Computed values

Calculations on SrPtZn2 [#166] with HSE yield a formation energy of -0.6 eV/atom.
Calculations on MgCuAl [Cmcm] with EAM (force field) yield a lowest optical-branch frequency at the BZ center (negative for an imaginary mode) of 69.10 1/cm.
Calculations on pyrochlore Lu2V2O7 [Fd-3m] (at 12 GPa) with revTPSS yield a magnetization M of 0.2 μB per atom. Measurements on Lu2V2O7 (pyrochlore, Fd-3m) at ambient pressure find a saturation moment per atom of 0.169 μB (4.2 K).
Calculations on Cs2MgH4 [#139] (+2.4% biaxial strain in the (100) plane, other dimensions held) with HISS yield a calculated lowest direct bandgap of 4.574 eV.
Calculations on Cd2HfSnO6 [#146] (+3% biaxial strain in the (0001) plane, other dimensions held) with GGA-PBEsol (remark: without LO-TO splitting) yield a highest Γ-point phonon frequency of 660 1/cm.
Calculations on SrIrZn [#187] with HSEsol yield a lowest optical-branch frequency at the BZ center (negative for an imaginary mode) of 104.0 1/cm.
Calculations on Cu2CdGeSeS3 [#1] with PET-OMat-S (machine-learned potential) yield a transverse sound velocity vt of the polycrystalline aggregate of 2.333 km/s and a Debye temperature from elastic constants of 281.0 K.
With PET-OMat-S (machine-learned potential), we obtain for Ag2SiSTe2 [#36] a compression modulus of 40 GPa.
Calculations on AuFe2Zn [#123] with r²SCAN yield an electronic DOS in a window of about ±0.2 eV centered on the Fermi energy of 0.566 states/eV per atom, an average Fermi velocity of 4.619 10⁵ m/s, a spin polarization near the Fermi level of -50.57 % and a maximum local spin moment of 3.009 μB.
Calculations on PbZnSe2 [Pmn21] (on the lattice of HgZnSe2) with GW (G0W0@r²SCAN) (remark: doubtful: a control may not isolate what it is meant to, or may not be quite as described) yield a calculated lowest direct bandgap of 1.512 eV.
Calculations on V2Al [#69] with LDA (VWN) yield an electronic DOS in a window of about ±0.2 eV centered on the Fermi energy of 0.901 states/eV per atom and an average Fermi velocity of 2.967 10⁵ m/s.
Calculations on Mg2MoO5 [Cmcm] with r²SCAN+D3(BJ)-ATM yield a conduction-band effective mass of 1.40 mₑ.
With r²SCAN, we obtain for CuSiSbS [#160] (remark: doubtful: two programs disagree under PBEsol) a lattice thermal conductivity (κxx + κyy + κzz)/3 at 300 K of 10.05 W/(m·K), an in-plane (⊥ c) lattice thermal conductivity at 300 K of 10.73 W/(m·K) and an average κL at 300 K (isotopically pure) of 10.21 W/(m·K).
With SCAN+rVV10, we obtain for 211 MAX phase V2AlC (+4.5% uniaxial strain along [1-100], other dimensions held) an electronic DOS in a window of about ±0.2 eV centered on the Fermi energy of 0.579 states/eV per atom, an elastic strain energy of 25.18 meV atom⁻¹ and an axial stress under uniaxial loading (tensile positive) of 14.31 GPa.
Calculations on LiNbO3-type MgTiO3 with PET-OMat-S (machine-learned potential) yield a mean atomic volume of 11 A^3/atom. When MgTiO3 (R-3) is measured, the volume is 10.26 Å³/atom (diffraction).
With GGA-PBEsol, we obtain for SnZn3Se3Te [#160] a formation energy of -0.4 eV/atom.